Simulation summary

## Ga2AlAs3 in I-4m2, No. 119, (001) biaxial strain, ε = -1%
GFN1-xTB (tight binding) results
mean atomic volume: 23.0 Å^3/atom

## lithium fluoride (LiF) in P63/mmc, No. 194
PBEsol results
mean atomic volume: 9.4 Å^3/atom
expt.: LiF (Fm-3m): volume 8.17 Å³/atom (diffraction)

## MgScIrPt in F-43m, No. 216
HSE06 results
mean atomic volume: 15.9 Å^3/atom

## CsCu2BiCl6 in R-3, at 0.5 GPa
LDA results
mean atomic volume: 29.9 Å^3/atom